| Compound | Symmetry | measured | Theory | Formation energy [eV/atom] |
|---|---|---|---|---|
| potassium titanium phosphide (K$_2$TiP$_2$) | Ibam, #72 | - | DFT (PBE) | -0.69 |
| Pb$_2$(BO$_3$)Br | P321, #150 | - | hybrid DFT (HSE06) | -1.68 |
| calcium tin phosphide (CaSn$_2$P$_2$) | R$\bar{3}$m, #166 | - | DFT (r2SCAN) | -0.59 |
| lithium iodide | P$\bar{3}$m1, #164 | LiI (cubic, Fm-3m): formation enthalpy = -271 kJ/mol, or -1.4 eV/atom | r²SCAN+rVV10 | -1.34 |
| MnO | P321 | MnO (Fm-3m): formation enthalpy = -385.2 kJ/mol (powder, tabulated thermochemical value) | r²SCAN+U | -1.72 |
| strontium zinc hydride (Sr$_2$ZnH$_6$) | Fm$\bar{3}$m, #225 | - | DFT (r2SCAN) | -0.43 |
| iron platinum nitride (Fe$_5$Pt$_3$N) | I$\bar{4}$m2, #119 | - | DFT (r2SCAN) | -0.24 |
| lithium tantalum oxide (Li$_4$Ta$_2$O$_7$) | P4mm, #99 | - | DFT (r2SCAN) | -2.62 |
| Ir$_2$TeI$_4$ | P$\bar{1}$, #2 | - | r²SCAN+D3 | -0.20 |
| Rb2LiScF6 | Fm-3m | - | r²SCAN0 | -3.68 |
| Ti3GaB2 | Pmm2 | - | DFT (r2SCAN) | -0.74 |
| UO3 | Pm-3m | formation enthalpy = -291.5 kcal/mol (δ, cubic, 298 K) | DFT (r2SCAN) | -3.22 |